crystal & space group & case & experiment & method & remark & result \\
\hline
trigonal NbSn2S6 & P-3m1, #164 & at 2 GPa & - & rVV10 & - & D(E) averaged from about 0.2 eV below to about 0.2 eV above EF 0.283 states/eV per atom \\
monoclinic AuCu7O4 & C2/m, #12 & - & - & revTPSS & - & electron effective mass 1.43 m₀ \\
Na2CaNI & P4/mmm & +3% uniaxial strain along [100] & - & mBJ & - & calculated smallest direct gap 1.270 eV \\
tetragonal Fe4CoNi3 & I4/mmm, #139 & - & - & SevenNet-0 (machine-learned potential) & - & arithmetic mean of the Voigt and Reuss shear moduli 50.59 GPa; aggregate Young's modulus Y (VRH) 135.9 GPa; c11 239.0 GPa; c12 68.77 GPa; c13 126.2 GPa; c33 182.9 GPa \\
HgAg6Cl8 & Fm-3m & - & - & HSE06@PBE & - & calculated energy gap 2.34 eV \\
hcp Fe & P63/mmc & - & Fe (Im-3m): volume 11.70 Å³/atom (8 K, diffraction) & PET-MAD-S 1.6 (machine-learned potential) & - & average volume per atom 9.8 Å^3/atom \\
monoclinic In2GaAlS5O & Cm, #8 & -3.6% uniaxial strain along [010] & - & r2SCAN & doubtful & hole effective mass (harmonic mean over directions) 0.632 m₀ \\
rhombohedral CdPtCl6 & R-3m, #166 & - & - & PET-MAD-S 1.6+D3(BJ) (machine-learned potential) & without LO-TO splitting & highest Γ-point phonon frequency 342 cm⁻¹ \\